DFT results

crystal  symmetry  system  method  remark  result  experiment
V3ScO9  C2/c  -  HSE06  -  calculated band gap 4.21 eV  -
Ag3RbTe2  C2/m  -  r²SCAN  -  ρ 6.33 g/cm3; energy above the convex hull of competing phases -18 meV atom⁻¹; cohesion energy 2.79 eV atom⁻¹  -
GaCd2AgSe4  I-42m  -  HSE06  -  calculated Eg (direct) 1.44 eV  GaCd2AgSe4 (Pmn21): band gap 1.7 eV (293 K, optical absorption edge)
crednerite MnCuO2  -  -  r²SCAN+U+rVV10  -  largest atom-resolved magnetic moment 3.34 Bohr magnetons; net magnetization 0.00 T; magnetic energy difference ΔE = E_other − EFM (lowest-energy other order) -32 meV per magnetic atom  ordered moment 3.03 μB (for Mn, roughly, at 4 K, by neutron diffraction, on a powder)
InHf6N(21-31) slab  R-3  -  r²SCAN  -  WF 4.31 eV  -
Na3AsS4  P-42_1c  -  r²SCAN+rVV10  -  E_f -0.93 eV atom⁻¹  -
MoAg3Te4  P-43m  -  r²SCAN+rVV10  -  largest atom-resolved magnetic moment 0.97 Bohr magnetons; net magnetization 0.05 T; absolute spin polarisation at the Fermi level 100 %; magnetic energy difference ΔE = E_other − EFM (lowest-energy other order) 26 meV per magnetic atom  -
SnNiLi  Pnma  -  r²SCAN  -  ρ 6.06 g/cm3; energy above the convex hull of competing phases 29 meV atom⁻¹; cohesion energy 3.45 eV atom⁻¹; electronic density of states at the Fermi level N(EF) 0.39 per eV per atom  -
HfMo2  P63/mmc  -  r²SCAN+DMFT at 600 K with a fixed double counting  -  relative DMFT spectral weight of the magnetic ions at the poorer gap edge (taken as 0 for no gap or a gap set by a wide band) 0.00 %  -
CaNiGe2  Cmcm  -  r²SCAN  -  E_f -0.57 eV atom⁻¹  -
Ti3PbO7(101) slab  P2_1/m  -  r²SCAN+rVV10  -  surface energy per unit area 0.92 J m-2  -
TiNi4GeO8(01-12) slab  R3m  -  r²SCAN  may be polar  surface energy per unit area 1.12 J m-2  -
LiSbS  P4/nmm  -  r²SCAN  -  weight loss as sulfur in the first decomposition step 10.0 %  -
CoZnSi2O6  C2/c  -  PBEsol+DMFT at 600 K, paramagnetic  -  highest DMFT-calculated instantaneous local moment along the quantization axis 2.91 Bohr magnetons; max. long-lived local moment mz (DMFT, PM phase) 2.89 Bohr magnetons; Eg (DMFT, paramagnetic) 4.43 eV  -
La2Os  Pnma  (011) surface  r²SCAN  -  surface energy per unit area 0.81 J m-2  -
Zr2TcIn  Fm-3m  -  r²SCAN  -  ρ 8.27 g/cm3; energy above the convex hull of competing phases 158 meV atom⁻¹; cohesion energy 5.31 eV atom⁻¹; electronic density of states at the Fermi level N(EF) 0.52 per eV per atom  -
Nb3P2  Pnma  -  r²SCAN  -  ρ 7.11 g/cm3; energy above the convex hull of competing phases 33 meV atom⁻¹; cohesion energy 6.19 eV atom⁻¹; electronic density of states at the Fermi level N(EF) 0.52 per eV per atom  -
β-TeO3  -  -  diffusion Monte Carlo on cohesion (with LDA's fixed nodes)  -  cohesive energy E_coh from diffusion quantum Monte Carlo 3.27 eV atom⁻¹  -
Mn2FeSi  F-43m  -  r²SCAN  -  E_f -0.22 eV atom⁻¹  -
Mg2CdTeSe2  Cmc21  -  r²SCAN  -  E_f -1.13 eV atom⁻¹  -
CaFeO5As  P-1  -  r²SCAN+U  -  V/N 12.1 A^3/atom  -
ZrSe3  P2_1/m  -  QSGW with the vertex  -  bandgap Eg (QSGW + vertex) 1.01 eV; minimum direct band gap from QSGW with vertex corrections 1.42 eV  optical gap 1.2 eV (ZrSe3 type, optical absorption)
Ni2Hf3Si3  Cmcm  -  r²SCAN  -  G-modulus 103 GPa; elastic modulus (E) 258 GPa  -
Cr3TlO8  C2/m  -  r²SCAN+U  -  V/N 15.2 A^3/atom  -
Bi2CuTi4  I4/mcm  -  r²SCAN  -  bulk modulus B 86 GPa  -
CrSr3N3  P6_3/m  -  r²SCAN+Gutzwiller  -  mass enhancement in the Gutzwiller approximation 1.02; Gutzwiller linear specific-heat coefficient γ per f.u. 3.7 mJ/(mol K²); r.m.s. on-site magnetic moment per Cartesian component at the largest-moment site (Gutzwiller method) 1.592 Bohr magnetons  -
α-RbN3  -  -  r²SCAN  -  V/N 18.6 A^3/atom  -
InGd3O6  Ia-3  -  HSE06  -  elastic modulus E at the HSE06 level 149 GPa; G_HSE06 56 GPa; K 143.5 GPa  -
Ru3Ta  P-6m2  -  r²SCAN  -  G-modulus 60 GPa; elastic modulus (E) 169 GPa  -
MnHfSb2  P-3m1  -  r²SCAN  -  largest atom-resolved magnetic moment 4.07 Bohr magnetons; net magnetization 0.53 T; absolute spin polarisation at the Fermi level 10 %; magnetic energy difference ΔE = E_other − EFM (lowest-energy other order) 17 meV per magnetic atom  -
ordered MgTe0.75Se0.25  Pmn2_1  -  diffusion Monte Carlo on cohesion (with LDA's fixed nodes, against r²SCAN)  -  DMC correction to E_coh 0.04 eV atom⁻¹  -
AuNb(110) slab  P4/nmm  -  r²SCAN  -  WF 4.68 eV  -